C4H15B11Br6Si (P-1): calculated and measured properties

Volume
- lab: 13.51 Å³/atom (150 K, diffraction)
- calculated, r2SCAN+rVV10: 13.15 Å³/atom
- calculated, HSE06+D3: 13.62 Å³/atom
- calculated, PET-MAD-S 1.6+D3(BJ) (machine-learned potential): 13.27 Å³/atom
- calculated, rVV10: 13.03 Å³/atom